Calculated properties

- La2PSe (P4/mmm): DFT (PBEsol) intrinsic resistivity at 300 K 18.0 micro-ohm cm
- tetragonal Ga2HfPd (P4/mmm): r2SCAN meta-GGA intrinsic resistivity at 300 K 20.1 micro-ohm cm
- D022 Al3Ta (I4/mmm): r2SCAN meta-GGA (remark: doubtful) intrinsic resistivity at 300 K 24.6 micro-ohm cm; vs observed: resistivity = 141.9 μΩ cm
- tetragonal CuMgZr (P4/nmm), in the unit cell of MgZrAg: r2SCAN meta-GGA intrinsic resistivity at 300 K 18.7 micro-ohm cm
- SrAu5 (F-43m): DFT (PBEsol) intrinsic resistivity at 300 K 25.4 micro-ohm cm
- tetragonal CuGeTa (P4/nmm): r2SCAN meta-GGA intrinsic resistivity at 300 K 34.6 micro-ohm cm
- fcc Ca (Fm-3m), +3% [111] uniaxial strain, lateral dimensions fixed: DFT (PBEsol) intrinsic resistivity at 300 K 9.5 micro-ohm cm; vs observed: unstrained Ca (Fm-3m): resistivity = 3.6 μΩ cm (298 K, conductivity)
- tetragonal Nb2NiSi2 (P4/mbm): r2SCAN meta-GGA intrinsic resistivity at 300 K 47.4 micro-ohm cm
- tetragonal NbPdZn2 (P4/mmm): DFT (PBEsol) (remark: doubtful: it relaxed to a cell whose proportions differ from the given one's by over 8%) intrinsic resistivity at 300 K 13.5 micro-ohm cm
- tetragonal GaNi2V (P4/mmm): r2SCAN meta-GGA intrinsic resistivity at 300 K 21.7 micro-ohm cm
- hexagonal GaN2SZr4 (P-6m2): DFT (PBEsol) intrinsic resistivity at 300 K 31.3 micro-ohm cm
- tetragonal CuGeSiZr (P4/nmm): r2SCAN meta-GGA intrinsic resistivity at 300 K 22.1 micro-ohm cm
- RuPdCuGa (Pmmm): r2SCAN meta-GGA intrinsic resistivity at 300 K 16.3 micro-ohm cm
- rhombohedral GaNTi2 (R-3m): DFT (PBEsol) intrinsic resistivity at 300 K 21.7 micro-ohm cm
- tetragonal Hf2Ru3Zr (P4/mmm): DFT (PBEsol) intrinsic resistivity at 300 K 6.1 micro-ohm cm
- cubic Al7Hf (Fm-3m): r2SCAN meta-GGA intrinsic resistivity at 300 K 15.1 micro-ohm cm
- monoclinic C4HfNbTa2 (P2/m): r2SCAN meta-GGA intrinsic resistivity at 300 K 25.0 micro-ohm cm
- cubic MoTiV2 (F-43m): DFT (PBEsol) (remark: doubtful) intrinsic resistivity at 300 K 32.0 micro-ohm cm
- orthorhombic Ta2Ti3W (Amm2), in the unit cell of Ta2WMo3: DFT (PBEsol) intrinsic resistivity at 300 K 46.1 micro-ohm cm
- trigonal Al2C2Hf3Zr (P3m1), in the unit cell of ZrNb3Al2C2: r2SCAN meta-GGA intrinsic resistivity at 300 K 16.0 micro-ohm cm
- trigonal Al3CoCuNi (P3m1), +1.6% biaxial strain parallel to (11-20), zero out-of-plane strain: DFT (PBEsol) intrinsic resistivity at 300 K 9.9 micro-ohm cm
- rhombohedral Cu2MgSr (R3m): r2SCAN meta-GGA intrinsic resistivity at 300 K 13.8 micro-ohm cm
- Au, +1% strain applied along the [110] axis: r2SCAN meta-GGA intrinsic resistivity at 300 K 2.9 micro-ohm cm; vs observed: unstrained Au (Fm-3m): resistivity = 2.19 μΩ cm (293 K)
- hexagonal AlC2InTi4 (P-6m2): r2SCAN meta-GGA intrinsic resistivity at 300 K 11.9 micro-ohm cm
- Sc2N (P-3m1): DFT (PBEsol) intrinsic resistivity at 300 K 30.8 micro-ohm cm
- hexagonal C2Nb4PZn (P-6m2): DFT (PBEsol) intrinsic resistivity at 300 K 27.6 micro-ohm cm
- orthorhombic MoTaW4 (Cmm2): DFT (PBEsol) intrinsic resistivity at 300 K 5.8 micro-ohm cm
- ScPd6Sb (P4/mmm): DFT (PBEsol) intrinsic resistivity at 300 K 26.2 micro-ohm cm
- cubic NiSn2 (Fm-3m): DFT (PBEsol) intrinsic resistivity at 300 K 8.4 micro-ohm cm
- hexagonal Rh3W (P63/mmc): DFT (PBEsol) intrinsic resistivity at 300 K 19.2 micro-ohm cm
- orthorhombic AlInY2 (Amm2), in the unit cell of Y2InSn: r2SCAN meta-GGA intrinsic resistivity at 300 K 54.2 micro-ohm cm
- alpha-Ti (P63/mmc), -2.4% strain applied along the [1-100] axis: r2SCAN meta-GGA intrinsic resistivity at 300 K 49.2 micro-ohm cm; vs observed: unstrained Ti (P63/mmc): resistivity = 39 μΩ cm (polycrystal, 273 K, handbook value)